Computed values

We ran HSE06 on Pd3Sc2S6 (P63/mmc) and found that its theoretical electronic band gap is 1.51 eV.
When Ba2Sr3(BO3)3Cl (C2221) is calculated with DD-RSH-CAM with spin-orbit coupling, the theoretical electronic band gap is 7.57 eV.
When BaZrF6 (Fm-3m) is calculated with HSE06, the theoretical electronic band gap is 9.16 eV.
When NiSi9 (R-3m) is calculated with r2SCAN, the theoretical electronic band gap is 0.00 eV.
We ran HSE06+D3 on IrV2O7 (Pa-3) and found that its theoretical electronic band gap is 0.87 eV.
When NiTaO4 (I41md) is calculated with r²SCAN+U, the theoretical electronic band gap is 0.83 eV.
When magnesium molybdate (MgMoO4) (Cmcm) (non-spin-polarized) is calculated with r2SCAN, the theoretical electronic band gap is 4.33 eV. Experiment gives MgMoO4 (C2/m) an optical gap of 4.97 eV (the energy at which the edge's Urbach tails converge, from 100 to 500 K, by optical absorption, on a single crystal).
When NiAl2GeO6 (R3) is calculated with HSE06, the theoretical electronic band gap is 5.11 eV.
When Zn3InAsTe3 (Pmm2) is calculated with HSE06, the theoretical electronic band gap is 1.68 eV.
We ran r²SCAN+rVV10 on Zn2OSe (P21) and found that its theoretical electronic band gap is 0.98 eV.
We ran HSE06 on ThTe2 (P-62m) and found that its theoretical electronic band gap is 0.00 eV.
We ran r²SCAN+U on Zn3NiFe8O16 (C2) and found that its theoretical electronic band gap is 1.73 eV.
When SbC2N2F5 (Cmcm) is calculated with HSE06, the theoretical electronic band gap is 6.28 eV.
We ran r²SCAN+rVV10 on MoCuAsS (R3m) and found that its theoretical electronic band gap is 0.19 eV.
We ran r2SCAN on Fe2AlGe (I4/mmm) and found that its theoretical electronic band gap is 0.00 eV.
We ran HSE06 on Ca2AlVO6 (P21) and found that its theoretical electronic band gap is 3.09 eV.
We ran HSE06 on FeOsO4 (P2/c) and found that its theoretical electronic band gap is 1.18 eV.
We ran r2SCAN on CuIn2GeO6 (Pmmn) and found that its theoretical electronic band gap is 0.88 eV.
We ran r2SCAN on VMo (Fd-3m) and found that its theoretical electronic band gap is 0.00 eV.
We ran HSE06 on Lu6CdSnO12 (R3) and found that its theoretical electronic band gap is 4.81 eV.
When Zr2Mo2Si (P21/m) is calculated with r2SCAN, the theoretical electronic band gap is 0.00 eV.
We ran r2SCAN on Zr4Mo3Tc5 (P-6m2) and found that its theoretical electronic band gap is 0.00 eV.
We ran PBEsol on Mn3Ti8N12 (C2/m) and found that its theoretical electronic band gap is 0.00 eV.
We ran HSE06 on GdMoO5 (P21/c) and found that its theoretical electronic band gap is 3.76 eV.
When TiTcO4 (I41md) is calculated with HSE06, the theoretical electronic band gap is 1.74 eV.
When ZrNiCu2 (C2) is calculated with r2SCAN, the theoretical electronic band gap is 0.00 eV.
When ThScPt2 (Fm-3m) is calculated with r2SCAN, the theoretical electronic band gap is 0.00 eV.
When In (P6/mmm) (no spin) is calculated with r2SCAN, the theoretical electronic band gap is 0.00 eV. Experimentally, In (I4/mmm) has a band gap of 0 eV (a metal, no gap).
We ran r2SCAN on Y2IrO5 (P-1) and found that its theoretical electronic band gap is 0.33 eV.
We ran r2SCAN on cubic perovskite BaOsO3 and found that its theoretical electronic band gap is 0.00 eV. In the lab, BaOsO3 (Pm-3m) shows a band gap of 0 eV (a metal, no gap).
We ran HSE06 on AuInTe2 (P42/mbc) and found that its theoretical electronic band gap is 0.26 eV.
We ran r2SCAN on Mn3FeGe3 (Cmc21) and found that its theoretical electronic band gap is 0.00 eV.